DFT results

formula  symmetry  system  method  remark  result  lab value
NaCO2  P21/c  -  DFT-LDA  -  electron effective mass m* 2.87 m0  -
HfSiS  P4/nmm  +1% biaxial strain in the (001) plane  MACE-MPA-0 (machine-learned potential)  -  energy relative to the unstrained structure 3.271 meV/atom; mean biaxial stress (tension positive) 3.129 GPa  -
Pb$_{3}$Cd$_{3}$S$_{5}$Se  No. 156  -  GGA-PBEsol  -  electron effective mass m* 0.73 m0  -
Cu4In3AlO8  C2/m  -  GGA-PBEsol  doubtful  directionally averaged hole effective mass (harmonic mean) 3.269 m0  -
Cu2O  Pn-3m  -  PET-MAD-S 1.6 (machine-learned potential)  -  lowest optical phonon frequency at Γ (imaginary shown as negative) 64.51 1/cm  -
LaNbO4  Cmmm  -  r2SCAN meta-GGA  -  directionally averaged hole effective mass (harmonic mean) 1.315 m0  -
LaOI  No. 129  -  WC  -  cell volume per atom 26 Å^3/atom  volume = 26.12 Å³/atom (diffraction)
HfWS$_{4}$  No. 65  -  r2SCAN+rVV10  -  electronic DOS in a window of about ±0.2 eV centered on the Fermi energy 0.659 states/eV per atom  -
Al$_{2}$YLuO$_{6}$  No. 123  at 1.5 GPa  GGA-PBEsol  -  directionally averaged hole effective mass (harmonic mean) 0.726 m0  -
CuMnS2  R-3m  -  GGA-PBEsol  -  ΔE$_{f}$ -0.4 eV/atom  -
SnZrPb$_{2}$O$_{6}$  No. 25  +1% biaxial strain in the (001) plane  GGA-PBE  -  maximum first-shell Zr–neighbour separation r$_{max}$ 2.223 Å; out-of-plane strain normal to (001) -0.910 %  -
antiperovskite SnCa$_{3}$O  -  +1.5% biaxial strain in the (001) plane  GGA-PBEsol  -  lowest optical phonon frequency at Γ (imaginary shown as negative) 111.4 1/cm  -
PtCs$_{2}$Ge$_{2}$  No. 164  -  GGA-PBEsol  -  lowest optical phonon frequency at Γ (imaginary shown as negative) 12.50 1/cm  -
ordered Sc$_{0.6}$In$_{0.2}$Al$_{0.2}$N  No. 8  +3.6% biaxial strain in the (100) plane, other dimensions held  r2SCAN meta-GGA  -  average nearest-neighbor distance ⟨d$_{NN}$⟩ 2.195 Å; minimum first-shell coordination distance d$_{min}$ of N 2.149 Å; maximum first-shell N–neighbour separation r$_{max}$ 2.466 Å  -
anti-NiAs-type NbN  -  started as P63/mmc (form 2)  GGA-PBE  -  electronic DOS in a window of about ±0.2 eV centered on the Fermi energy 0.204 states/eV per atom; Fermi-surface average of v$_{F}$ 4.530 10⁵ m/s; total energy with respect to the P63/mmc structure (form 1) -171.4 meV/atom  -
ordered Sc$_{0.5}$Ga$_{0.5}$N  No. 156  -  GGA-PBE  -  ΔE$_{f}$ -1.0 eV/atom  -
ZrPtSi2  Pmn21  +2.4% biaxial strain in the (001) plane  MACE-MPA-0 (machine-learned potential)  -  cell volume per atom 16 Å^3/atom  -
NdCoAuSi3  P-6m2  -  MACE-MPA-0 (machine-learned potential)  not the ground state  cell volume per atom 17 Å^3/atom  -
B20 MnSi  -  -0.8% uniaxial strain along [111]  PET-OMat-S (machine-learned potential)  -  cell volume per atom 11 Å^3/atom  unstrained MnSi (P213): volume = 11.84 Å³/atom (diffraction)
Zr$_{2}$BiRbO$_{6}$  No. 123  on the lattice of CsBiZr2O6  GGA-PBE  -  theoretical minimum direct band gap 2.509 eV  -
As$_{3}$InS$_{3}$Se$_{3}$  No. 160  -  PBE+D3(BJ)  -  crystal density 5.162 g/cm3; average nearest-neighbor distance ⟨d$_{NN}$⟩ 2.606 Å; cell parameter a 3.746 Å; unit cell dimension c 53.42 Å; average distance from the As site to its 6 nearest neighbors 2.659 Å  -
double perovskite MoFeBa$_{2}$O$_{6}$  -  -  DFT-LDA  -  theoretical band gap 0.0 eV  -
BiSbSeTe2  -  sheet  GGA-PBEsol  -  electron effective mass m* 0.09 m0  -
Rb2PdF6  Fm-3m  -3% biaxial strain in the (001) plane  SevenNet-l3i5 (machine-learned potential)  -  cell volume per atom 18 Å^3/atom  unstrained Rb2PdF6 (Fm-3m): volume = 17.48 Å³/atom (diffraction)
BP  -  freestanding sheet  GGA-PBE  -  lowest optical phonon frequency at Γ (imaginary shown as negative) 298.8 1/cm  -
Pb4C3Ge  Amm2  -1% uniaxial strain along [001]  GGA-PBEsol  -  cell volume per atom 21 Å^3/atom  -
ordered Hf$_{0.5}$Zr$_{0.25}$Ti$_{0.25}$O$_{2}$  No. 10  +1.5% uniaxial strain along [001]  SevenNet-0+D3(BJ) (machine-learned potential)  -  energy relative to the unstrained structure 0.969 meV/atom; uniaxial tensile stress (negative in compression) 1.744 GPa  -
ordered Hf$_{0.5}$Ti$_{0.5}$O$_{2}$  No. 12  -3% uniaxial strain along [010]  PET-OMAD-S (machine-learned potential)  -  cell volume per atom 12 Å^3/atom  -
wurtzite MgTe  -  +2.4% uniaxial strain along [0001], other dimensions held  GGA-PBE  -  theoretical band gap 2.2 eV  unstrained MgTe (β, wurtzite, P63mc): band gap = 3.49 eV (direct)
Ni$_{8}$CN  No. 123  no spin  GGA-PBEsol  doubtful: it includes the strain energy of another functional's geometry  energy with respect to the ferromagnetically initialized state 8.25 meV per Ni atom  -
SiGe  Cm  +2.4% biaxial strain in the (001) plane  Tersoff (force field)  -  cell volume per atom 22 Å^3/atom  -
La2PbS4  I-42d  +3% uniaxial strain along [110]  GGA-PBEsol  -  theoretical minimum direct band gap 2.189 eV  -